DFT results

BaSnCSe in R3m (at p = 2 GPa) was studied in PET-OMat-S (machine-learned potential), where its V/N equals 30.5 Å³/atom.

When MnZn (Pm-3m) is measured, the volume is 14.47 Å³/atom (diffraction). MnZn in Pm-3m was studied in r2SCAN meta-GGA (remark: doubtful), where its V/N equals 14.4 Å³/atom.

Mg3CTe in Pm-3m ((001)-plane biaxial strain: +1.2%) was studied in r2SCAN meta-GGA, where its V/N equals 18.1 Å³/atom.

ordered Mg0.75Zn0.25O in P4/mmm was studied in PBE+D3(BJ), where its V/N equals 9.6 Å³/atom.